Task: estimate the revPBE result for wurtzite CdTe (P63mc) (+3% biaxial strain in the (0001) plane).
Answer: hole effective mass mh* harmonically averaged over directions 0.145 m₀, energy relative to the unstrained structure 12.32 meV/atom and average in-plane stress (tensile positive) 1.701 GPa
In the lab, unstrained CdTe (zincblende, F-43m) shows a hole mass of 0.66 m_e.

Q: What does PBE give for monoclinic AlGa4N5 (Cm, #8)?
A: The calculated Eg is 1.96 eV.
Experiment gives Al0.2Ga0.8N (alloy, P63mc) a band gap of 3.81 eV (film, photoluminescence peak).

Task: estimate the EAM (force field) result for hexagonal rhenium (P6_3/mmc, #194) (+3% uniaxial strain along [0001], other dimensions held) (remark: without LO-TO splitting).
Answer: highest phonon wavenumber at q = 0 (without LO–TO splitting) 229 cm-1

Q: What does PBEsol give for a two-dimensional crystal of I6PbSn (+2.4% biaxial strain in its plane)?
A: The mean NN distance is 2.916 Å, the out-of-plane distance between the outermost atoms is 3.391 Å, the shortest Sn–neighbor distance in the first coordination shell is 2.873 Å and the maximum first-shell Sn–neighbour separation r_max is 2.879 Å.

Task: estimate the PBEsol result for tetragonal CaO9Pb2Zr3 (P4mm, #99) (-1% biaxial strain in the (001) plane).
Answer: volume 14.2 Å3/atom

Q: What does r2SCAN give for orthorhombic trinickel boride (Pnma, #62)?
A: The maximum first-shell B–neighbour separation r_max is 2.274 Å.

Task: estimate the MACE-MPA-0 (machine-learned potential) result for In2AlGaO6 (Imm2).
Answer: G_VRH 38.26 GPa, isotropic Young's modulus in the Voigt–Reuss–Hill (VRH) scheme 101.4 GPa, polycrystalline Poisson's ratio ν (Hill average) 0.325, polycrystalline longitudinal elastic wave velocity vl 5.858 km/s, S-wave velocity of the polycrystalline material 2.985 km/s and Debye temperature from elastic constants 392.5 K

Q: What does PBEsol give for orthorhombic MoN2Ti3 (Imm2, #44) (+3% uniaxial strain along [001])?
A: The volume is 12.4 Å3/atom.

Q: What does PBE give for rhombohedral AgCuNi4Sn2 (R-3m, #166)?
A: The DOS near EF (about ±0.2 eV) is 0.521 states/eV per atom.

Task: estimate the PBEsol result for Fe6CuSn4 (R-3m) (at 10 GPa).
Answer: DOS near EF (about ±0.4 eV) 0.670 states/eV per atom, electron spin polarization in an energy window around EF -30.83 % and largest atomic spin magnetic moment 2.027 μ_B

Q: What does PBEsol give for NiTeSe (P3m1) (-1% uniaxial strain along [0001])?
A: The a is 3.703 Å, the unit-cell edge length c is 4.856 Å, the volumetric mass density is 7.637 g/cm3, the mean NN distance is 2.457 Å, the shortest Se–neighbor distance in the first coordination shell is 2.422 Å and the maximum first-shell Se–neighbour separation r_max is 2.422 Å.
In the lab, unstrained NiTeSe (kitkaite, P-3m1) shows a density of 7.22 g/cm³ (measured specific gravity).

Q: What does PBEsol give for In2GaN2Sb (P3m1)?
A: The formation energy is -0.06 eV per atom.